DFT results

PtNiSe4 (No. 12) / rVV10 / E_f -0.29 eV atom⁻¹
BaSrHf3Se8 (No. 8), on the lattice of BaSrHf3S8 / vdW-DF-cx / calculated minimum direct band gap 1.070 eV
CaAg2 (Imma), +3% biaxial strain in the (010) plane / r2SCAN+D3(BJ)-ATM / mean density of states in a window of roughly ±0.2 eV centred on E_F 0.345 states/eV per atom / energy difference ΔE with respect to the unstrained lattice 14.65 meV/atom / mean in-plane stress (negative in compression) 3.356 GPa
ordered Zr0.5Ti0.5S2 (No. 164), -2.25% biaxial strain in the (0001) plane / HSE06+D3(BJ) / calculated minimum direct band gap 1.273 eV
ordered Ga0.75Al0.25Sb0.5P0.5 (No. 35) / MS1 / V/N 24.7 Å³/atom
VO2 (Fm-3m) / LDA+U / V/N 8.6 Å³/atom [experiment: VO2 (P21/c): volume 9.79 Å³/atom (diffraction)]
ordered Mg0.5Cd0.5GeAs2 (No. 82), +2% uniaxial strain along [100] / PET-OMat-S (machine-learned potential) (remark: without LO-TO splitting) / top zone-centre optical mode 276 cm⁻¹
YZn3P3 (No. 194) / DFT (PBEsol) (remark: doubtful: the gap is so narrow that the bands may be crossed or inverted) / calculated minimum direct band gap 1.042 eV
NaOsF6 (No. 166) / DFT (PBEsol) / conduction-band effective mass 5.16 m_0
hexagonal barium dichloride / MACE-MPA-0+D3(BJ) (machine-learned potential) / E_f -2.82 eV atom⁻¹ [experiment: BaCl2 (Pnma): formation enthalpy -858.1 kJ/mol (298 K)]
Cu3VO3Te (No. 160) / PET-OMAD-S (machine-learned potential) / V/N 16.0 Å³/atom
V2CSn MAX phase / DFT (PBEsol) / B_0 148 GPa
Ca2PdO4 (No. 65) / DFT (PBEsol) / frequency of the highest optical mode at Γ in the computed cell 530.4 cm⁻¹
Fe3GaSb2 (No. 191) / DFT (PBEsol) / net magnetization 0.00 Bohr magnetons per atom
PdZn3N (No. 221) / HSE12s+SOC / mean density of states in a window of roughly ±0.2 eV centred on E_F 0.312 states/eV per atom
AgCu6Si (No. 187) / PET-MAD-S 1.6 (machine-learned potential) / E_f 0.03 eV atom⁻¹
Al2BiAsTe4 (No. 10) / MS2 / V/N 26.2 Å³/atom
ZnVO3 (No. 63) / GW (G0W0 from r2SCAN) / calculated electronic band gap 3.10 eV
Ca3MgO4 (Cmmm), +0.8% uniaxial strain along [001] / r2SCAN+D3(BJ) / minimum optical phonon frequency ω_min at the Γ point (imaginary modes negative) 134.7 cm⁻¹ / ε_∞ (isotropic average) 3.480 / zero-frequency electronic refractive index (directional average) 1.865
orthorhombic bismuth metasilicate (No. 36), -1.5% biaxial strain in the (100) plane / DFT (PBEsol) / static ε_r 31.3 [experiment: unstrained Bi2SiO5 (orthorhombic, Cmc21): static permittivity 30]
Na2PtBr6 (R-3) / HSE06+D3(BJ) / calculated electronic band gap 2.63 eV
LaCO3F (No. 189), +1.2% shear strain between [0001] and [11-20] / DFT (PBEsol) (remark: without LO-TO splitting) / top zone-centre optical mode 1450 cm⁻¹
Ga5N2As3 (No. 44) / DFT (r2SCAN) / E_f -0.29 eV atom⁻¹
MgNbCo2 (No. 123), on the lattice of MgNbPt2 / DFT (PBEsol) (remark: without LO-TO splitting) / top zone-centre optical mode 179 cm⁻¹